Calculated properties

| Formula | Symmetry | Case | Theory | Remark | Calculated bandgap energy [eV] | lab value |
|---|---|---|---|---|---|---|
| B2NP | I-42d | -3.6% biaxial strain in the (001) plane, other dimensions held | B3PW91 | - | 3.48 | - |
| full-Heusler AlFe<sub>2</sub>Nb | #225 | -1% biaxial strain parallel to (110) | vdW-DF | - | 0.18 | - |
| Ga5Sn | Cmmm | - | HSE06 | doubtful: it relaxed to a cell whose proportions differ from the given one's by over 8% | 0.00 | - |
| Mg3Ga2O6 | R3m | -2.4% biaxial strain in the (0001) plane | evGW0@r2SCAN | - | 5.26 | - |
| MgHgTe2 | Pmn21 | at 4 GPa | LDA | - | 0.64 | - |
| Co3InAl2 | P4/mmm | - | rSCAN | - | 0.00 | - |
| AuCuAl2Te4 | I-42m | - | HISS | - | 1.67 | - |
| SnCaI<sub>4</sub> | #12 | - | LDA | - | 2.05 | - |
| TaCuZn2 | P4/mmm | - | PBEsol | - | 0.00 | - |
| aluminum monoselenide | #12 | - | B1WC | - | 2.00 | - |
| gallium(II) sulfide | #160 | - | r2SCAN+rVV10 | - | 1.87 | GaS (3-layer polytype, R3m): band gap 2.53 eV (nanostructure, optical) |
| MgZn6O7 | Imm2 | - | AM05 | - | 0.97 | - |
| GaAlLa<sub>2</sub> | #5 | - | HSE03 | - | 0.00 | - |
| Ca4SbTe2Cl | I4/mmm | - | r2SCAN50 | - | 4.09 | - |
| Ca<sub>3</sub>SSe<sub>2</sub> | #164 | P = 2 GPa | HSE06 | - | 2.98 | - |
| Sn<sub>3</sub>Mo<sub>4</sub>Sc<sub>4</sub>Ge | #107 | same cell size and shape as Sc<sub>4</sub>Nb<sub>4</sub>Sn<sub>3</sub>Ge | HSE12s+SOC | - | 0.00 | - |